LAK gives Ta2O5 [I4/mmm] (remark: doubtful: it includes the strain energy of another functional's geometry) a formation energy of -3.06 eV per atom. In experiments on Ta2O5 (phase not stated), the formation enthalpy is -2090 kJ/mol (298 K).
DFT (r2SCAN) gives Ti2W3 [Fmmm] a density of states within about 0.2 eV of the Fermi level of 1.054 states/eV per atom.
DFT (PBE) predicts that MnCoPtNi [Pmmm] (ε_biax = +3% in the (001) plane) has a lattice constant a of 3.792 Å, a lattice constant b of 3.805 Å, a lattice constant c of 3.625 Å, a density of 11.67 g/cm³, a mean distance to the nearest neighbour of 2.623 Å and a shortest distance from Ni to its first shell of neighbours of 2.623 Å.
MACE-MPA-0+D3(BJ) (machine-learned potential) predicts that Ti3AlN [Pm-3m] (-3% uniaxial strain along [110]) has a lowest optical phonon at the zone centre (negative if imaginary) of 203.2 cm⁻¹.
DFT (PBEsol) predicts that TaW [P2/m] (+1% strain along [100], no Poisson relaxation) has a density of states within about 0.2 eV of the Fermi level of 0.745 states/eV per atom, an energy relative to the unstrained cell of 1.772 meV/atom and a uniaxial stress, positive in tension of 3.425 GPa.
DFT (PBE) predicts that TaTiN2 [P-6m2] has a density of 10.25 g/cm³, a mean distance to the nearest neighbour of 2.190 Å, a lattice constant a of 2.932 Å, a lattice constant c of 5.589 Å and a mean distance from the Ti site to its 6 nearest neighbours of 2.185 Å.
PET-MAD-S 1.6 (machine-learned potential) predicts that NaPb [P4/mmm] has a volume of 27.7 Å³ per atom. Experiment gives NaPb (I41/acd) a volume of 31.04 Å³/atom (diffraction).
MACE-MPA-0 (machine-learned potential) predicts that Ti4C3 [R3m] (+2% strain along [0001], no Poisson relaxation) has an energy relative to the unstrained cell of 3.824 meV/atom and a uniaxial stress, positive in tension of 5.028 GPa.
DFT (PBE) gives a freestanding sheet of Ta2W2Se3STe4 an electron affinity of 4.93 eV.
DFT (PBE) gives 211 MAX phase Nb2AlC (+1.5% (0001) biaxial strain, out-of-plane dimension fixed) a mean distance to the nearest neighbour of 2.375 Å, a shortest distance from Nb to its first shell of neighbours of 2.200 Å and a longest distance from Nb to its first shell of neighbours of 2.200 Å.
PET-MAD-S 1.6 (machine-learned potential) predicts that perovskite SrTaNO2 [I4/mcm] has a volume of 13.0 Å³ per atom.
hybrid DFT (HSE06) predicts that BaFe2HfO6 [P4/mmm] (cell parameters taken from BaAl2HfO6) has a largest spin moment on one atom of 3.878 μB.
DFT (PBEsol) predicts that Zr2GeSiO8 [P-4m2] (ε_biax = +1.5% in the (100) plane) has a mean electron effective mass of 0.79 electron masses.
DFT (PBE) gives YGaN2 [P3m1] (remark: doubtful: it includes the strain energy of another functional's geometry) a formation energy of -0.93 eV per atom.
r²SCAN+SOC gives Pb3SnTi2O9 [Cm] ([010] axis strained uniaxially by -1%) a volume of 13.1 Å³ per atom.
WC gives Cu2InScO4 [P-3m1] a shear modulus (Hill average) of 34.90 GPa, a Young's modulus (Hill average) of 96.60 GPa, an elastic constant C11 of 191.5 GPa, an elastic constant C12 of 75.15 GPa and an elastic constant C13 of 107.1 GPa.